{"compound": "SnSi4C5", "space_group": "Cm", "method": "GFN1-xTB (tight binding)", "G_Hill [GPa]": 121.8, "Hill-averaged Young's modulus [GPa]": 302.4, "Hill-averaged Poisson ratio": 0.241, "Vickers hardness H_V from an empirical formula [GPa]": 18.39, "aggregate compressional wave velocity V_P [km/s]": 9.259}
{"compound": "rhombohedral Ta3ZrC4", "space_group": "R-3m", "method": "PET-MAD-S 1.6 (machine-learned potential)", "average volume per atom [Å^3/atom]": 11.6}
{"compound": "tetragonal GeSc2Te4", "space_group": "I-4m2", "method": "PBEsol", "density [g/cm^3]": 5.709, "average nearest-neighbor distance [Å]": 2.884, "a-axis lattice constant [Å]": 5.825, "c-axis lattice parameter [Å]": 11.54, "average distance from the Sc site to its 6 nearest neighbors [Å]": 2.901}
{"compound": "alpha-MnS", "space_group": "Fm-3m", "system": "biaxially strained by +2.4% in the (001) plane", "method": "MACE-MPA-0 (machine-learned potential)", "remark": "not the ground state", "average volume per atom [Å^3/atom]": 17.4, "expt.": "unstrained MnS (Fm-3m): volume 17.82 Å³/atom (diffraction)"}
{"compound": "trigonal AlGa2N3", "space_group": "P3m1", "system": "uniaxial strain ∥ [0001]: +1.6%", "method": "PBEsol", "strain energy [meV/atom]": 3.225, "axial stress under uniaxial loading (tensile positive) [GPa]": 5.969}
{"compound": "tetragonal ordered In0.4Ga0.6P", "space_group": "I-4m2", "method": "PBEsol", "theoretical smallest valence-to-conduction band gap at the same k-point [eV]": 0.969, "expt.": "In0.4Ga0.6P (alloy, F-43m): band gap 1.85 eV (approximate, 30-35 nm film made by In ion implantation into GaP(111) and annealing)"}
{"compound": "orthorhombic ZnGeN2", "space_group": "Pna2_1", "system": "+3% [001]/[010] shear strain", "method": "HSE06@PBE", "theoretical band gap [eV]": 3.25, "expt.": "unstrained ZnGeN2 (Pna21): band gap 3.4 eV (photoluminescence)"}
{"compound": "3C-SiC", "system": "at p = 2 GPa", "method": "B3PW91", "theoretical smallest valence-to-conduction band gap at the same k-point [eV]": 6.205, "expt.": "SiC (3C, F-43m) at ambient pressure: smallest direct gap 5.8 eV (X5v-X1c critical point transition, assigned with band calculation, reflectivity)"}
{"compound": "Al3Te4", "space_group": "Fd-3m", "method": "PBEsol", "average DOS within approximately ±0.4 eV of the Fermi level [states/eV per atom]": 0.267}
{"compound": "trigonal PtMnTe2", "space_group": "P-3m1", "system": "uniaxial ε_[11-20] = +1.5%, ε_⊥ = 0", "method": "PBE", "average nearest-neighbor distance [Å]": 2.801, "shortest Mn–X distance (X in the first shell) [Å]": 2.776, "distance from Mn to its farthest first-shell neighbor [Å]": 2.850}
{"compound": "trigonal CoIrMo2", "space_group": "P3m1", "system": "(0001) plane strained biaxially by +1%, remaining dimensions unchanged", "method": "PBEsol", "net spin moment [Bohr magnetons per atom]": 0.16}
{"compound": "trigonal ordered Sn2.5Ge0.5C2", "space_group": "P3m1", "method": "rev-vdW-DF2", "enthalpy of formation [eV atom⁻¹]": 0.76}
{"compound": "monoclinic FeTiTe4", "space_group": "P2/m", "method": "rVV10", "a-axis lattice constant [Å]": 6.392, "unit-cell edge length b [Å]": 3.844, "c-axis lattice parameter [Å]": 6.452, "density [g/cm^3]": 6.434, "average nearest-neighbor distance [Å]": 2.686, "β angle of the conventional unit cell [°]": 90.74}
{"compound": "cubic Mo2CsO6", "space_group": "Fd-3m", "method": "PET-OMat-S (machine-learned potential)", "remark": "without LO-TO splitting", "highest optical phonon frequency at Γ [1/cm]": 502}
{"compound": "orthorhombic ordered Hf0.5Ti0.5Si2", "space_group": "Amm2", "system": "biaxially strained by -1.2% in the (010) plane", "method": "PBE", "theoretical band gap [eV]": 0.00}
{"compound": "monoclinic CdPbSe2", "space_group": "Cm", "method": "PBEsol", "enthalpy of formation [eV atom⁻¹]": -0.41}
{"compound": "ordered VSSe0.5Te0.5", "system": "atomically thin sheet", "method": "RPBE", "average DOS within approximately ±0.2 eV of the Fermi level [states/eV per atom]": 0.383, "spin polarization around the Fermi energy [%]": -38.89, "largest single-site spin moment (m_max) [μB]": 0.819}
{"compound": "trigonal GaIn2As3", "space_group": "P3m1", "method": "LDA", "theoretical band gap [eV]": 0.00}
{"compound": "triclinic Ag4TeO5", "space_group": "P-1", "method": "SevenNet-l3i5 (machine-learned potential)", "lowest zone-center optical phonon frequency (negative if imaginary) [1/cm]": 12.70}
{"compound": "tetragonal Al2NiRh", "space_group": "P4/mmm", "system": "biaxially strained by -2.4% in the (001) plane", "method": "RPBE", "average volume per atom [Å^3/atom]": 13.0}
{"compound": "RbGe2AsBr2", "space_group": "P-6m2", "method": "PBEsol", "G_Hill [GPa]": 16.60, "Hill-averaged Young's modulus [GPa]": 43.18, "C11 [GPa]": 48.27, "C12 [GPa]": 26.05, "C13 [GPa]": 27.41, "C33 [GPa]": 72.04}
{"compound": "tetragonal Zr2CN", "space_group": "P4/mmm", "system": "P4/mmm chemical order, 22% hetero-pairs", "method": "LDA", "remark": "doubtful: it includes the strain energy of another functional's geometry", "energy per atom referenced to the P4mm atomic arrangement [meV/atom]": 16.03}
{"compound": "rock-salt PbSe", "space_group": "Fm-3m", "method": "CHGNet 0.3.0 (machine-learned potential)", "average volume per atom [Å^3/atom]": 30.0, "expt.": "volume 28.67 Å³/atom (298 K, diffraction)"}
{"compound": "6H-CdI2", "space_group": "P-3m1", "method": "PBE+D3(BJ)", "lowest zone-center optical phonon frequency (negative if imaginary) [1/cm]": 13.32}
{"compound": "trigonal ordered Ge0.5Sn0.5PbC", "space_group": "P3m1", "method": "PBE", "average volume per atom [Å^3/atom]": 22.9}
{"compound": "NaTaN2", "space_group": "R-3m", "method": "r2SCAN", "remark": "doubtful", "reciprocal of the direction-averaged inverse hole effective mass [m₀]": 0.341}
{"compound": "ZnGeO2", "space_group": "Cmc21", "method": "HSE06@PBE", "theoretical smallest valence-to-conduction band gap at the same k-point [eV]": 3.099}
{"compound": "AlNbC2", "space_group": "P63mc", "system": "on the lattice of GaNbC2", "method": "PBEsol", "theoretical smallest valence-to-conduction band gap at the same k-point [eV]": 1.122}
{"compound": "rhombohedral AlInO3", "space_group": "R-3c", "method": "PBE", "G_Hill [GPa]": 71.92, "Hill-averaged Young's modulus [GPa]": 190.5, "C11 [GPa]": 310.7, "C12 [GPa]": 209.0, "C13 [GPa]": 83.63}
{"compound": "PdAu", "space_group": "Imm2", "method": "SCAN", "remark": "doubtful: it includes the strain energy of another functional's geometry", "enthalpy of formation [eV atom⁻¹]": -0.09}
{"compound": "TiNb", "space_group": "I41/amd", "method": "PET-MAD-S 1.6 (machine-learned potential)", "enthalpy of formation [eV atom⁻¹]": 0.06}
{"compound": "rhombohedral SrK2C2O6", "space_group": "R-3m", "method": "PBEsol", "remark": "without LO-TO splitting", "highest optical phonon frequency at Γ [1/cm]": 1415}